First-principles data

| Crystal | Symmetry | Case | experimental value | Functional | Remark | Result |
|---|---|---|---|---|---|---|
| molybdenum mononitride | P63mc, hexagonal | - | - | PBEsol | - | cell volume per atom 11.5 Å3/atom |
| MgZn2O3 | Cmc21, orthorhombic | Cmc21-type order, 56% pairs of dissimilar atoms | MgZn2O3 (alloy, P63mc): band gap 3.99 eV (film, optical transmission) | PBE0@PBE | - | calculated direct gap Eg,dir 3.977 eV |
| GeSc4Te7 | P-3m1 | - | - | PBE | - | calculated band gap 0.38 eV |
| ordered HfGe0.5Si0.5O4 | R3m, rhombohedral | - | - | MACE-MPA-0+D3(BJ) (machine-learned potential) | without LO-TO splitting | highest phonon wavenumber at q = 0 (without LO–TO splitting) 985 cm^-1 |
| ordered Ge0.75Si0.25 | P-4m2, tetragonal | - | - | SevenNet-0 (machine-learned potential) | - | cell volume per atom 22.7 Å3/atom |
| rock-salt ZnO | Fm-3m | started as C2/c | density 6.91 g/cm³ (rock salt), a = 4.275 Å (rocksalt, high-pressure phase, X-ray diffraction) | PBE | - | density 6.660 g/cc; mean nearest-neighbour distance 2.165 angstrom; unit-cell edge length a 4.330 angstrom; shortest Zn–X distance (X any atom) 2.165 angstrom |
| magnesium titanium trioxide | R3m, rhombohedral | - | MgTiO3 (geikielite, R-3): band gap 3.7 eV | HSE06 | - | calculated direct gap Eg,dir 4.653 eV |
| HgZn5S4Se2 | Cm, monoclinic | +1.5% biaxial strain parallel to (001) | - | PBE+D3 | - | hole effective mass (harmonic mean over directions) 0.387 m₀ |
| Pb2SnTiO6 | Pmm2 | - | - | LAK | doubtful | hole effective mass (harmonic mean over directions) 0.726 m₀ |
| Pb2ZrTiO6 | P4mm | - | - | PBE0 | - | calculated direct gap Eg,dir 4.103 eV |
| HfSi3C3Sn | P3m1 | - | - | rev-vdW-DF2 | - | formation energy per atom 0.00 eV atom⁻¹ |
| Mg3ZnO4 | Cmmm | -1.6% uniaxial strain along [010] | - | PBE | - | lowest zone-center optical phonon frequency (negative if imaginary) 143.4 cm^-1 |
| AlB2-type yttrium diboride | - | uniaxially strained by -1% along [11-20] | - | PBEsol | - | N(E) within ~0.2 eV of EF 0.332 states/eV per atom; Fermi-surface average of vF 6.067 10⁵ m/s; energy difference ΔE with respect to the unstrained lattice 1.452 meV/atom; uniaxial stress (tension positive) -3.724 GPa |
| SnCuO2 | P4mm, tetragonal | - | - | PBE+D3(BJ) | - | formation energy per atom -0.78 eV atom⁻¹ |
| ordered Na0.75Li0.25S | P-3m1, trigonal | +2.4% biaxial strain parallel to (0001) | - | HSE06@PBE | - | calculated direct gap Eg,dir 2.515 eV |
| cubic diamond (carbon) | - | uniaxially strained by -0.5% along [110] | unstrained C (diamond, Fd-3m): highest zone-centre phonon 1332.3 cm⁻¹ (triply degenerate, only first-order mode, Raman) | PBEsol | without LO-TO splitting | highest phonon wavenumber at q = 0 (without LO–TO splitting) 1319 cm^-1 |
| ScTiCu2 | P4/mmm, tetragonal | - | - | PBE+D2 | - | net magnetization 0.16 μ_B/atom |
| TlBiOSe | P4/mmm, tetragonal | - | - | HSE06 | - | calculated band gap 0.00 eV |
| zinc-blende ZnTe | - | +3% biaxial strain parallel to (001) | unstrained ZnTe (F-43m): volume 28.22 Å³/atom (diffraction) | r2SCAN | - | cell volume per atom 29.3 Å3/atom |
| ordered CaZr0.5Ti0.5O3 | I4/m, tetragonal | at the lattice parameters of Sr2ZrTiO6 | - | PBEsol | doubtful | me* 0.91 m₀ |
| moly disulfide | - | nanosheet, in-plane strain: -1.6%, biaxial | - | PBE | - | energy difference ΔE with respect to the unstrained lattice 8.206 meV/atom; average in-plane stress (tensile positive) -2.900 N/m |
| metacinnabar (mercury(II) sulfide) | - | at the lattice parameters of CdS | HgS (F-43m): highest zone-centre phonon 177 cm⁻¹ (film, optical spectra) | PBEsol | doubtful; without LO-TO splitting | highest phonon wavenumber at q = 0 (without LO–TO splitting) 184 cm^-1 |
| ordered Ga0.5Al0.5As | P3m1, trigonal | -0.8% biaxial strain parallel to (0001) | - | PBE+D3(BJ) | - | cell volume per atom 22.6 Å3/atom |
| tetragonal strontium bismuth tantalum oxide | - | under an applied pressure of 4 GPa | - | r2SCAN | - | hole effective mass (harmonic mean over directions) 1.536 m₀ |